We ran DFT-HSE06 on pentaniobium trisilicide in I4/mcm and found that its cell volume per atom is 15.9 Å³/atom. In the lab, it shows a volume of 15.91 Å³/atom (diffraction). When delafossite CuInO2 in R-3m is calculated with DFT-PBE, the cell volume per atom is 14.2 Å³/atom. Measurements on it find a volume of 13.60 Å³/atom (diffraction). We ran r2SCANh on trirutile cobalt tantalate and found that its cell volume per atom is 11.4 Å³/atom. Measurements on it find a volume of 11.43 Å³/atom (diffraction). We ran BEEF-vdW on potassium hexaboride in Pm$\bar{3}$m and found that its cell volume per atom is 10.8 Å³/atom. We ran r2SCAN+U on A-type cerous oxide and found that its cell volume per atom is 15.9 Å³/atom. Experiment gives Ce2O3 (P321) a volume of 15.80 Å³/atom (diffraction). When Na$_2$Ti$_2$As$_2$O in I4/mmm is calculated with BLYP, the cell volume per atom is 18.9 Å³/atom. We ran B3LYP on zinc-blende gallium(III) arsenide in F$\bar{4}$3m and found that its cell volume per atom is 23.9 Å³/atom. In experiments on it, the volume is 22.59 Å³/atom (diffraction). When mcconnellite (cuprous chromite) is calculated with DFT (LDA), the cell volume per atom is 9.8 Å³/atom. Measurements on CuCrO2 (R-3m) find a volume of 10.91 Å³/atom (diffraction).